Simulation summary

## HfPdCu2 (Pmmn), (021) surface
r²SCAN results
surface formation energy: 1.67 J/m^2

## hexagonal pentatitanium trisilicide
r²SCAN results
cell volume per atom: 15.3 Å³/atom
observed: volume = 15.57 Å³/atom (diffraction)